Simulation summary

tetragonal ScTi₂InC [#123] by SOGGA → volume 15.8 Å³ per atom
Sr3GaO [Pm-3m] by PET-OMAD-S (machine-learned potential) → volume 26.1 Å³ per atom
rhombohedral In₆AlSb₇ [#160] by PET-OMat-S (machine-learned potential) → volume 35.6 Å³ per atom
WMoN [Imma] by GAM → volume 12.2 Å³ per atom
hexagonal PdInO₂ [#194] by AM05 → volume 13.9 Å³ per atom
cubic HfNiCuIn [#216] by MS0 → volume 15.2 Å³ per atom
chalcopyrite AgGaTe₂ by PBEsol → volume 29.8 Å³ per atom [lab value: volume = 29.51 Å³/atom (diffraction)]
tetragonal V₂IrRh₅ [#139] by PBEsol → volume 13.3 Å³ per atom
Bi2ScAlO6 [R3] by r²SCAN+D3(BJ) → volume 12.2 Å³ per atom
tetragonal CaAg₂Se₄ [#88] by WC → volume 23.7 Å³ per atom
ZrAuGa2 [P4/mmm] by r²SCAN → volume 17.5 Å³ per atom
rhombohedral CuInSn [#166] by PET-MAD-S 1.6 (machine-learned potential) → volume 21.5 Å³ per atom